First-principles data

Within r²SCAN, CHf2Mg (Cmcm, orthorhombic) is found to have a mass density of 9.320 g/cm^3, a mean NN distance of 2.379 Å, a unit-cell parameter a of 3.265 Å, a b of 18.62 Å, a unit-cell parameter c of 4.612 Å and a ⟨dNN⟩ (Mg site, 2-fold coordination) of 2.796 Å.
Ag3Pd2Sn (C2, monoclinic) (at 7.5 GPa) was studied in TM, where its calculated E_gap equals 0.00 eV.
Within Hartree-Fock, ordered Hg0.5Zn0.5S0.5Se0.5 (P63mc, hexagonal) is found to have a threshold energy for strong absorption (10 per micrometer) of 7.653 eV, a R(589 nm) of 10.41 %, a real refractive index (589 nm) of 1.953, a k (589 nm) of 0.000, a real refractive index (193 nm) of 2.217 and a k (193 nm) of 0.000.
Within MS-PBEl, NbCo5 (Cmmm) (spins ferromagnetic) is found to have a D(E) averaged from about 0.4 eV below to about 0.4 eV above EF of 0.693 states/eV per atom, a near-EF spin polarization of -44.73 % and a max. atomic spin moment ms of 1.623 μB.
Within vdW-DF-cx, HgCd2S2Se (R3m) (remark: doubtful: it includes the strain energy of another functional's geometry) is found to have an enthalpy of formation of -0.58 eV atom⁻¹.
Al3AuO6 (P-1, triclinic) (at 6 GPa) was studied in SCAN0, where its calculated E_gap equals 4.71 eV.
Within LDA, CoCu2Pt2 (P-3m1, trigonal) (uniaxial strain ∥ [0001]: +2.4%) (remark: doubtful) is found to have a MAE per atom (> 0 for easy axis) of -0.018 meV/atom and a magneto-crystalline anisotropy energy (MAE) per volume (positive values favour an easy axis) of -0.221 MJ/m³.
Cd5HgO6 (C2/m, monoclinic) (+1.6% equibiaxial strain in (001), other strain components zero) was studied in r²SCAN, where its R(589 nm) equals 21.84 %, its real refractive index (589 nm) equals 2.629, its k (589 nm) equals 0.535, its real refractive index (193 nm) equals 1.873 and its k (193 nm) equals 1.067.
Within HSE12s, Co2Sc4Sn5 (C2/m, monoclinic) is found to have a calculated E_gap of 0.00 eV.
Within PET-OMat-S+D3(BJ) (machine-learned potential), C50H60N4S2 (P-1, triclinic) is found to have a volume per atom of 9.1 A^3/atom. In the lab, it shows a volume of 9.71 Å³/atom (293 K, diffraction).
LiBa4Bi3O12 (Im-3m) (on the lattice of LiBa4Ta3O12) was studied in r²SCAN, where its median photon energy hν for optical transitions equals 8.162 eV.
IrMn2O4 (P2/m, monoclinic) was studied in r²SCAN, where its magnetic moment equals 1.29 Bohr magnetons per atom.
Within PBEsol, NiTi7 (I4/mmm, tetragonal) is found to have a R(589 nm) of 58.00 %, a real refractive index (589 nm) of 2.708, a k (589 nm) of 3.470, a real refractive index (193 nm) of 1.028 and a k (193 nm) of 1.823.
AgCuSb2Se4 (Pmn21, orthorhombic) was studied in MACE-MPA-0 (machine-learned potential), where its bulk modulus K equals 31 GPa.
MoSi2 (P4/mmm) was studied in PBEsol, where its volume per atom equals 15.6 A^3/atom. Measurements on MoSi2 (I4/mmm) find a volume of 13.42 Å³/atom (diffraction).
Within r2SCAN+D3(BJ), C5H6N2O5 (P-1, triclinic) ((001) in-plane biaxial strain of -1.2%) is found to have a calculated smallest valence-to-conduction band gap at the same k-point of 2.901 eV.